DFT results

GGA-PBE predicts that the (100) face of SnAl₃ in I4/mmm, tetragonal (slab thickness = 10.6 Å) has a calculated band-gap energy of 0.00 eV. PBE+D3 predicts that InTe in P6₃/mmc, hexagonal has a calculated band-gap energy of 0.37 eV. Experiment gives InTe (P63/mmc) a band gap of 1.8 eV (film, 2 layers, scanning tunnelling spectroscopy). GGA-PBEsol predicts that a (010) film of CsRb (about 13 Å thick (on the ordered crystal's own axes), with K for the outermost Cs) has a calculated band-gap energy of 0.00 eV. HSE06+D4 gives Mg₄Ca₂AsN₃ in Cm, monoclinic a calculated band-gap energy of 0.72 eV.